crystal & space group & case & method & result & observed \\
\hline
hexagonal V4GaC3 & P6_3/mmc, hexagonal & - & phonons alone in r2SCAN, at 300 K & conduction-electron mean free path at 300 K calculated with r2SCAN plus any correction for spin-orbit interaction 6.9 nm; electron-phonon resistivity ρe-ph at T = 300 K 33.36 uOhm cm & - \\
tetragonal La2PtO4 & I4/mmm, tetragonal & - & r2SCAN+rVV10 & V/N 14.8 Å^3/atom & - \\
tetragonal WB & - & - & r²SCAN & V/N 10.3 Å^3/atom & volume 10.27 Å³/atom (diffraction) \\
Y2Ge5 & Pmmn & - & r²SCAN & V/N 21.0 Å^3/atom & - \\
cubic MnFeSi2 & Fm-3m, cubic & - & r²SCAN & incompressibility 262 GPa & - \\
In3AlBi4 & P-43m & temperature: 300 & Boltzmann equation in PET-MAD, on a structure that the potential relaxed and DFT didn't & isotropic average of the lattice thermal conductivity κl at 300 K from MLP-based BTE calculations 10.37 W/mK; lattice thermal conductivity along the most conductive direction at 300 K from the Boltzmann transport equation with a machine-learned potential 10.37 W/mK; Boltzmann-transport lattice thermal conductivity κl along the poorest-conducting direction at 300 K from a machine-learned force field 10.37 W/mK; ratio of κL along the most conductive direction to that along the least conductive at 300 K (Boltzmann transport, ML interatomic potential) 1.00; Tr(κL)/3 of the isotope-pure crystal at 300 K from the phonon Boltzmann equation with an ML interatomic potential 10.38 W/mK; mean ratio of phonon linewidth to phonon frequency at 300 K from the Boltzmann equation with MLIP force constants 0.79 % & - \\
tetragonal Fe7Ni5 & P4/mmm, tetragonal & - & r²SCAN & magnetic moment per atom 1.93 μB per atom & - \\
Nb2AlC MAX phase(0001) slab & - & - & r²SCAN & γ_surf 2.47 J m-2 & - \\
hexagonal SrCo2In9 & P6/mmm, hexagonal & - & r²SCAN & crystallographic density Dx 7.38 g/cm³; E_hull (compound itself excluded from the hull) 22 meV per atom; atomisation energy per atom 2.89 eV/atom; electronic density of states at the Fermi level N(EF) 0.21 per eV per atom & - \\
orthorhombic Pd2Zn & Pnma, orthorhombic & - & r2SCAN, quasi-harmonic to first order & mean linear thermal expansion coefficient at 300 K from r2SCAN 13.77 ×10⁻⁶ K⁻¹; r²SCAN mean coefficient of linear thermal expansion (CLTE) between 300 and 1000 K 14.2 ×10⁻⁶ K⁻¹; r2SCAN Grüneisen parameter γ at 300 K 2.40; αV BT (300 K, r²SCAN) 6.66 MPa/K & - \\
ScInSe2 & R-3m & - & r2SCAN, of the electrons alone, at long wavelengths & index of refraction (n) 3.238; double refraction 0.304 & - \\
tetragonal Hg2GeSiAs4(1 1 0) slab & I-4, tetragonal & - & GGA-PBEsol & γ_surf 0.51 J m-2 & - \\